First-principles data

Q: What does SevenNet-l3i5 (machine-learned potential) give for SrMg4Hf (P-6m2)?
A: The shear modulus (Hill average) is 15.40 GPa, the Young's modulus (Hill average) is 40.72 GPa, the elastic constant C11 is 63.72 GPa, the elastic constant C12 is 28.37 GPa, the elastic constant C13 is 26.20 GPa and the elastic constant C33 is 54.96 GPa.

Q: What does PBEsol give for Si2C3 (R3m)?
A: The volume is 9 Å³ per atom.

Task: estimate the LDA result for Cr2CN (P4/mmm).
Answer: theoretical band gap 0.0 eV

Q: What does GW (G0W0@PBE) give for LiCl (P63/mmc)?
A: The theoretical band gap is 7.6 eV.
When LiCl (NaCl structure, Fm-3m) is measured, the band gap is 9.4 eV.

Task: estimate the PBE result for an atomically thin sheet of ordered LiGaS1.5Te0.5.
Answer: mean distance to the nearest neighbour 2.368 Å, height between the outermost atoms 7.756 Å, lattice constant a 3.561 Å, lattice constant b 12.68 Å and mean distance from the Li site to its 4 nearest neighbours 2.624 Å

Task: estimate the PBEsol result for α-cristobalite SiO2 (P41212) (-1% uniaxial strain along [001]) (remark: without LO-TO splitting).
Answer: top optical phonon 1180 cm⁻¹
Measurements on unstrained SiO2 (P41212) find a highest zone-centre phonon of 1196 cm⁻¹ (powder, infrared spectroscopy).

Q: What does revPBE+D3(BJ) give for Al3PAs2 (P3m1)?
A: The volume is 21 Å³ per atom.

Task: estimate the PBE result for TiV2NbO8 (C2/m) (+0.8% biaxial strain in the (010) plane).
Answer: longest distance from O to its first shell of neighbours 2.035 Å and strain normal to the (010) plane -0.476 %

Q: What does PBEsol give for ordered In0.5Ga0.5Te0.5Se0.5 (Ima2)?
A: The energy of formation is -0.4 eV per atom.

Q: What does GFN1-xTB (tight binding) give for SnSi5 (P3m1)?
A: The elastic constant C44 is 30.31 GPa.

Q: What does rigid-ion Morse (force field) give for ilmenite-type MnSnO3 (R-3) ((0001) biaxial strain, ε = +3%)?
A: The volume is 13 Å³ per atom.
Experimentally, unstrained MnSnO3 (R-3) has a volume of 12.02 Å³/atom (diffraction).

Task: estimate the PBEsol result for Ti3MoSi8 (C222) (+1% (001) biaxial strain, out-of-plane dimension fixed).
Answer: mean distance to the nearest neighbour 2.514 Å, shortest distance from Si to its first shell of neighbours 2.499 Å and longest distance from Si to its first shell of neighbours 3.209 Å